DFT results

hybrid DFT (HSE06) predicts that Ag₂₀Bi₃RuF₃₂ (silver bismuth ruthenium fluoride) (I-4) has a calculated energy gap of 3.11 eV.
hybrid DFT (HSE06) predicts that K2NaRuO5 (P31) has a calculated energy gap of 1.89 eV.
HSEsol gives LuP2O2N3 (P21/c) a calculated energy gap of 5.21 eV.
DFT (r2SCAN) gives SmYO2Br2 (Pmma) (remark: 4f levels left out) a calculated energy gap of 5.04 eV.
DFT (r2SCAN) predicts that MnCo₅Pt₄ intermetallic (Cmcm) has a calculated energy gap of 0.00 eV.
DFT (r2SCAN) predicts that CaNd2Pt2 (R-3) (remark: 4f levels left out) has a calculated energy gap of 0.00 eV.
DFT (r2SCAN) predicts that Sc₄Ti₄N₇ (scandium titanium nitride) (R3m) has a calculated energy gap of 0.00 eV.
hybrid DFT (HSE06) gives GeNb2Te2Se2 (P21/c) a calculated energy gap of 0.18 eV.
hybrid DFT (HSE06) predicts that Br₂Ge₂I₂PtTe₂ (P-3m1) has a calculated energy gap of 1.05 eV.
DFT (r2SCAN) predicts that GaN₄SbZn₂ (Pmn2₁) has a calculated energy gap of 0.87 eV.
hybrid DFT (HSE06) predicts that CuAu-ordered AlGaN₂ (P-4m2) has a calculated energy gap of 4.18 eV.
hybrid DFT (HSE06) gives Ag₃O₇Si₂Y (P6₃/m) a calculated energy gap of 2.96 eV.
hybrid DFT (HSE06) predicts that TlFe7Sc15GeS32 (Cm) has a calculated energy gap of 1.03 eV.
hybrid DFT (HSE06) predicts that TlLaW₂O₈ (thallium lanthanum tungsten oxide) (P2) has a calculated energy gap of 3.33 eV.
hybrid DFT (HSE06) predicts that LaBi2Cu3O3Se3 (Pmmn) has a calculated energy gap of 1.81 eV.
DFT (r2SCAN) gives BaSc₂Os intermetallic (P4/nmm) a calculated energy gap of 0.00 eV.
DFT (r2SCAN) predicts that Ba₅PtAuAl₁₈ intermetallic (P-1) has a calculated energy gap of 0.00 eV.
hybrid DFT (HSE06) gives AsO₄Ta (P2₁/c) a calculated energy gap of 4.39 eV.
hybrid DFT (HSE06) predicts that BaBeF₄O₂Si (P2₁/m) has a calculated energy gap of 7.41 eV.
hybrid DFT (HSE06) predicts that MgSi(BO3)2 (R-3) has a calculated energy gap of 7.80 eV.
DFT (r2SCAN) predicts that Nb₃Cu₂Tl₂ intermetallic (P4/nmm) has a calculated energy gap of 0.00 eV.
hybrid DFT (HSE06) predicts that Al₂O₅Si (C2/c) has a calculated energy gap of 7.99 eV. As measured, Al2O5Si (Pnma) has a band gap of 9.1 eV (single crystal, XPS valence edge plus core-level electron energy loss onset).
DD-RSH-CAM with spin-orbit coupling predicts that Ga₂GeMgN₄ (Pmn2₁) has a calculated energy gap of 4.18 eV.
DFT (r2SCAN) predicts that ScZr₃C₂ (scandium zirconium carbide) (P-3m1) has a calculated energy gap of 0.00 eV.
HSE06 with spin-orbit coupling gives BaSrCu4Te4 (P21/m) a calculated energy gap of 1.28 eV.
DFT (r2SCAN) predicts that Zr₃Re₁₀N₂₀ (zirconium rhenium nitride) (Pmma) has a calculated energy gap of 0.00 eV.
DD-RSH-CAM with spin-orbit coupling predicts that NaMgAl₁₃Te₂₀ (sodium magnesium aluminum telluride) (P1) has a calculated energy gap of 2.51 eV.
DD-r2SCANH with spin-orbit coupling predicts that Ba₃Ca₃Li₈N₁₂Si₄ (P2) has a calculated energy gap of 3.71 eV.
DD-RSH-CAM gives Al2BN3 (Cmc21) a calculated energy gap of 6.96 eV.
r2SCAN+rVV10 predicts that F₂NTa (Cmcm) has a calculated energy gap of 1.31 eV.
hybrid DFT (HSE06) predicts that hafnium zirconate (HfZrO₄) (P2₁/c) has a calculated energy gap of 5.31 eV.
DFT (r2SCAN) predicts that HfTi3GeSi7 (P-1) has a calculated energy gap of 0.00 eV.